Calculated properties

We ran PBE+U on EuZnSe2 [Pnma] and found that its computed lowest unoccupied minus highest occupied band energy on the Brillouin-zone sampling grid (can exceed the band gap, 0 if smaller than 0.1 eV) is 1.33 eV.
When CuPt7 [No. 225] (-0.5% [110] uniaxial strain) is calculated with PBEsol, the mass density is 20.29 g/cm3, the mean NN distance is 2.732 Å, the min. Pt–1NN distance is 2.732 Å, the maximum first-shell bond length around platinum is 2.748 Å and the avg. transverse strain ε_T is 0.169 %. Measurements on unstrained CuPt7 (kitagohaite, Ca7Ge type, Fm-3m) find a density of 19.958 g/cm³ (calculated from X-ray cell).
We ran LAK on LiCo2S2O2 [No. 8] (biaxial ε_∥ = +2.4%, (001) plane) (remark: doubtful) and found that its density of electronic states g(E) within roughly 0.4 eV on either side of the Fermi level is 0.478 states/eV per atom.
We ran r2SCAN on Na2La2SbCl5 [No. 139] and found that its computed smallest direct gap is 0.236 eV.
When Zn2Cd2SSeTe2 [No. 25] is calculated with r2SCAN, the a-axis lattice constant is 4.229 Å, the length of lattice vector b is 8.623 Å, the c is 6.090 Å, the mass density is 5.397 g/cm3 and the mean NN distance is 2.531 Å.
When SnGeTe4 [Cmc21] (+1.5% biaxial strain in the (010) plane, other dimensions held) is calculated with rev-vdW-DF2, the mean NN distance is 2.818 Å, the min. Sn–1NN distance is 2.924 Å and the maximum first-shell bond length around tin is 3.101 Å.
When NaLaZr2O6 [Pmm2] (at 9 GPa) is calculated with PBE, the maximum first-shell bond length around lanthanum is 2.705 Å and the relative volume change is -6.027 %.
We ran PBE on CdHgSeTe [Pmm2] (-2% biaxial strain in the (001) plane) and found that its maximum first-shell bond length around tellurium is 2.836 Å and its strain perpendicular to the (001) plane is 2.691 %.
When Ti4Co7Ge6 [No. 229] (pressure: 3 GPa) is calculated with PBE, the average volume per atom is 13.0 Å3/atom.
We ran r2SCAN on AlB3P4 [No. 215] (remark: without LO-TO splitting) and found that its top zone-centre optical mode is 706 cm⁻¹.
When AlBNP [No. 156] is calculated with LDA, the computed VBM–CBM gap is 1.26 eV.
We ran LDA on Co4GeTi [P-6m2] (at 5 GPa) and found that its density of electronic states g(E) within roughly 0.2 eV on either side of the Fermi level is 1.061 states/eV per atom.
When RhIr2 [No. 164] (in the RhCo2 lattice) is calculated with PBE, the mean NN distance is 2.567 Å and the average distance from the Ir site to its 12 nearest neighbors is 2.593 Å.
When NaLiTa2O4 [No. 164] is calculated with PBE, the lowest optical phonon frequency at Γ (imaginary shown as negative) is 52.57 cm⁻¹, the one-third of the trace of the high-frequency dielectric tensor is 7.552 and the mean long-wavelength refractive index is 2.748.
When Mg2GeSiN4 [No. 7] (-1.6% [100] uniaxial strain) is calculated with PBEsol, the m_h* (harmonic average over directions) is 1.481 mₑ, the total energy per atom referenced to zero strain is 2.283 meV/atom and the uniaxial stress (+ tensile, − compressive) is -3.900 GPa.
We ran PBEsol on Pt2CuIn [No. 123] and found that its density of electronic states g(E) within roughly 0.2 eV on either side of the Fermi level is 0.256 states/eV per atom, its Fermi-surface average of v_F is 6.115 10⁵ m/s, its shear modulus (VRH average) is 70.59 GPa, its modulus of elasticity (Hill average) is 189.3 GPa, its second-order elastic constant C11 is 265.5 GPa and its second-order elastic constant C12 is 161.6 GPa.
We ran r2SCAN on HfMo2Si6 [No. 21] (remark: doubtful: the average over energy may be far from the value at the Fermi level itself, and can even change the other way) and found that its density of electronic states g(E) within roughly 0.2 eV on either side of the Fermi level is 0.226 states/eV per atom.
When W2MoO9 [No. 65] is calculated with PBE, the formation energy per atom is -2.05 eV per atom.
When zinc blende CdS is calculated with PBE+D3(BJ), the average volume per atom is 25.3 Å3/atom. When it is measured, the volume is 24.81 Å³/atom (diffraction).
When Mo4SeTe7 [P3m1] (+0.5% biaxial strain in the (0001) plane) is calculated with LDA, the m_h* (harmonic average over directions) is 1.206 mₑ, the total energy per atom referenced to zero strain is 0.667 meV/atom and the average in-plane stress (tensile positive) is 0.862 GPa.
We ran GFN1-xTB (tight binding) on Ge9Si [I-4m2] and found that its average volume per atom is 24.1 Å3/atom.
We ran r2SCAN on Ba2SrSi6N2O12 [No. 143] and found that its electron band mass is 0.51 mₑ.
When a sheet of Al2SeS is calculated with r2SCAN+D3(BJ), the ionisation energy is 6.21 eV.
We ran r2SCAN on InI [No. 63] and found that its average volume per atom is 37.9 Å3/atom. When InI (Cmcm) is measured, the volume is 37.20 Å³/atom (diffraction).